First-principles data

BeZnS2 [P3m1], uniaxial strain ∥ [1-100]: -3%, transverse dimensions constant | LDA | calculated band gap: 2.79 eV
HfAuAl [F-43m], (001)-plane biaxial strain: +0.5% | LDA | calculated band gap: 0.62 eV
Ta2VCo2Cu [C2/m] | HSEsol | calculated band gap: 0.00 eV
CaPdAs2O6 [R3] | HSE06 (remark: doubtful: the cell may not be fully relaxed) | calculated band gap: 2.47 eV
Zr2VMo [Fm-3m] | HSE06 (remark: not the ground state) | calculated band gap: 0.00 eV
MgGa2SiP4 [I-42m] | DD-r2SCANH | calculated band gap: 2.34 eV
KMgAgTe2 [I-4m2] | HSE06 | calculated band gap: 2.19 eV
KRhS2 [R-3m] | HSE06 | calculated band gap: 0.77 eV
gamma-CsPbI3, (001)-plane biaxial strain: +0.5% | DD-RSH-CAM | calculated band gap: 3.81 eV
Ga2Al2BAs5 [R3m] | LAK | calculated band gap: 0.65 eV
ZrCu2Ga [Fm-3m], -0.75% uniaxial strain along [111] | r2SCAN+rVV10+SOC | calculated band gap: 0.00 eV
YZrIr2Al [I-4m2], uniaxial strain ∥ [001]: +2.4%, transverse dimensions constant | HSEsol+SOC | calculated band gap: 0.00 eV
Pb3SiGe4 [R3m] | HSE06 | calculated band gap: 0.00 eV
Ba2In2O5 [P21/c], in the unit cell of Ba2Bi2O5 | DSH | calculated band gap: 3.58 eV [lab value: Ba2In2O5 (Ima2): optical gap = 2.94 eV (at an unstated temperature, by diffuse reflectance spectroscopy, on a polycrystal)]
Hg4SSeTe2 [I-42m] | HSE06 | calculated band gap: 0.00 eV
Cu3Si [I4/mmm] | HSE12 | calculated band gap: 0.00 eV